DFT results

optB86b-vdW predicts that chalcopyrite copper thiogallate has a V/N of 19 Å3/atom. As measured, CuGaS2 (I-42d) has a volume of 18.75 Å³/atom (diffraction).

BLYP gives CaWO4 in I41/a (remark: without LO-TO splitting) a top zone-centre optical mode of 875 cm^-1. In experiments on CaWO4 (I41/a), the highest zone-centre phonon is 911 cm⁻¹ (room-temperature Raman scattering).

SCAN predicts that Bi4GeTe7 in P-3m1, no. 164 has a lattice parameter a of 4.365 Å and a unit cell dimension c of 24.441 Å. Measurements on Bi4GeTe7 (P-3m1) find a = 4.36 Å (GeSb4Te7 type, trigonal).

AM05 gives cubic perovskite rubidium calcium trifluoride a K0 of 48 GPa. In experiments on it, the bulk modulus is 50 GPa (295 K, high-pressure neutron powder diffraction).

PET-OMat (a learned potential that was trained on PBE), at its own relaxed structure and not DFT's gives B1 titanium(IV) carbide a formation enthalpy of -0.8 eV atom⁻¹. In experiments on it, the formation enthalpy is -183.8 kJ/mol (NaCl type).

revPBE gives K2NiF4-type Ba2ZrS4 a V/N of 29 Å3/atom.

PBE0 gives thallium monochloride in Pm-3m, no. 221 (remark: of the electrons alone, at long wavelengths) a refractive index of 2.14 and a n_max − n_min of 0.000. Experimentally, TlCl (Pm-3m) has a refractive index of 2.247 (at 589 nm, 298 K).

DFT-HSE06 predicts that Co2Al5 in P6_3/mmc, no. 194 has a net magnetic moment μ of 0.0 μB/atom.

DFT-HSE06 predicts that tiemannite (mercury(II) selenide) has a lattice parameter a of 6.176 Å. In experiments on it, a = 6.08 Å (zincblende).

B3LYP gives alpha-WB in I41/amd a formation enthalpy of -0.2 eV atom⁻¹. As measured, it has a formation enthalpy of -0.369 eV/atom (298 K).

revTPSS gives caesium bismuth telluride in C2/m, no. 12 a calculated minimum direct energy gap of 0.50 eV. In the lab, CsBi4Te6 (C2/m) shows a band gap of 0.08 eV (approximate).

rev-vdW-DF2 gives orthorhombic calcium zirconium trioxide in Pnma, no. 62 a K0 of 157 GPa. In experiments on it, the bulk modulus is 154 GPa (high-pressure diffraction).